Al$_{2}$NP (space group P3m1) by PBE+D3(BJ) -> lowest ω$_{opt}$(Γ) (< 0 if imaginary) 143.1 cm⁻¹
Li$_{2}$Ba$_{2}$PAs (space group Pmm2) by DFT-PBE -> lowest ω$_{opt}$(Γ) (< 0 if imaginary) 57.83 cm⁻¹
In$_{3}$P$_{2}$As (space group I$\bar{4}$m2) by MACE-MPA-0 (machine-learned potential) -> lowest ω$_{opt}$(Γ) (< 0 if imaginary) 60.80 cm⁻¹
Zr3HfO8 (space group R-3m) by SevenNet-0 (machine-learned potential) -> enthalpy of formation -3.36 eV per atom
ZrSnO$_{4}$ (space group P$\bar{3}$m1), biaxial ε$_{∥}$ = +1.5%, (0001) plane by PBE+D3(BJ) -> lattice parameter along the a axis 3.295 Å, c-axis lattice parameter 9.049 Å, volumetric mass density 5.346 g/cc, average distance from each atom to its closest neighbor 2.133 Å, shortest Sn–neighbor distance in the first coordination shell 2.140 Å, longest Sn bond length in the first coordination shell 2.140 Å
In$_{2}$Ga$_{3}$AlN$_{6}$ (space group Cm) by MACE-MPA-0 (machine-learned potential) -> K$_{0}$ 146 GPa
B1 silicon carbide, +3.6% axial strain along [111] at fixed cross-section by DFT-PBE -> average distance from each atom to its closest neighbor 2.053 Å, shortest Si–neighbor distance in the first coordination shell 2.053 Å, longest Si bond length in the first coordination shell 2.053 Å
GeSb$_{4}$S$_{4}$ (space group P$\bar{3}$m1) by rev-vdW-DF2 (remark: doubtful) -> c-axis lattice parameter 16.09 Å
ZrGeO$_{4}$ (zirconium germanate) (space group Cmmm), at the lattice parameters of TiGeO$_{4}$ by PBEsol0 -> calculated minimum direct band gap 4.138 eV
rock-salt AgBr (space group Fm-3m) by optB88-vdW -> hole effective mass (harmonic mean over directions) 0.586 m_0, G$_{VRH}$ 7.59 GPa, Young's modulus (Voigt–Reuss–Hill average) 21.48 GPa, elastic stiffness c11 68.74 GPa, elastic stiffness c12 28.19 GPa [observed: hole mass = 0.79 m_e (single crystal, polaron mass; one of two values from band anisotropy, cyclotron resonance), shear modulus = 8.8 GPa, Young's modulus = 25.3 GPa, C11 = 56.1 GPa (300 K), C12 = 32.8 GPa (rock salt, single crystal)]
W$_{4}$Mo (space group R$\bar{3}$m), biaxial ε$_{∥}$ = +1%, (0001) plane by PET-OMAD-S (machine-learned potential) -> lowest ω$_{opt}$(Γ) (< 0 if imaginary) 152.6 cm⁻¹
β-pyrochlore CsOs$_{2}$O$_{6}$, ε_[001] = +1%, uniaxial by DFT-PBE -> density of states within about 0.4 eV of the Fermi energy 0.653 states/eV per atom, energy difference ΔE with respect to the unstrained lattice 0.768 meV/atom, applied uniaxial stress (σ > 0 for tension) 1.800 GPa
Bi2Te (space group P-3m1) by GFN1-xTB (tight binding) -> volume 31.5 Å^3/atom
TeCrO6 (space group Amm2) by TPSS (remark: doubtful: it includes the strain energy of another functional's geometry) -> enthalpy of formation -1.00 eV per atom
GaN (gallium(III) nitride), +2% axial strain along [1$\bar{1}$00] at fixed cross-section by PET-OMat-S (machine-learned potential) -> energy difference ΔE with respect to the unstrained lattice 4.890 meV/atom, applied uniaxial stress (σ > 0 for tension) 6.537 GPa
CuAlO$_{2}$ (copper(I) aluminate) (space group I$\bar{4}$2d), biaxial ε$_{∥}$ = +0.8%, (001) plane by DFT-PBEsol -> lattice parameter along the a axis 4.550 Å, c-axis lattice parameter 8.436 Å, volumetric mass density 4.661 g/cc, average distance from each atom to its closest neighbor 1.856 Å, shortest O–neighbor distance in the first coordination shell 1.775 Å, longest O bond length in the first coordination shell 1.775 Å [observed: unstrained CuAlO2 (rhombohedral, R-3m): density = 5.104 g/cm³ (X-ray)]
Mg$_{6}$SiSnGe (space group Imm2), biaxial ε$_{∥}$ = +2.4%, (010) plane by vdW-DF-cx -> volume 23.8 Å^3/atom
Sr$_{2}$CuCl$_{4}$I$_{2}$ (space group I4/mmm) by DFT (LDA) (remark: doubtful: it relaxed to a cell whose proportions differ from the given one's by over 8%) -> volume 29.7 Å^3/atom
Pt$_{2}$Pd$_{2}$GeSi$_{3}$ (space group Pm) by SevenNet-l3i5 (machine-learned potential) (remark: without LO-TO splitting) -> highest optical phonon frequency at Γ 350 cm⁻¹
Zn$_{5}$S$_{4}$Se (space group R3m) by r²SCAN+D4 (remark: doubtful: it includes the strain energy of another functional's geometry) -> enthalpy of formation -0.98 eV per atom
SnGeSeTe, two-dimensional crystal, +1.6% uniaxial strain along the shortest lattice vector by HSE06@PBE (remark: doubtful) -> EA 3.09 eV
Zr$_{3}$GeO$_{8}$ (space group Pmmm), ε_[010] = +3%, uniaxial by DFT-r2SCAN -> hole effective mass (harmonic mean over directions) 2.177 m_0, energy difference ΔE with respect to the unstrained lattice 11.29 meV/atom, applied uniaxial stress (σ > 0 for tension) 10.08 GPa
1T-hafnium diselenide, ε_[11$\bar{2}$0] = -1.5%, uniaxial by rev-vdW-DF2 (remark: without LO-TO splitting) -> highest optical phonon frequency at Γ 226 cm⁻¹
TaAs$_{2}$ (tantalum diarsenide) (space group I4/mmm) by DFT-PBEsol -> Debye temperature from elastic wave velocities 373.7 K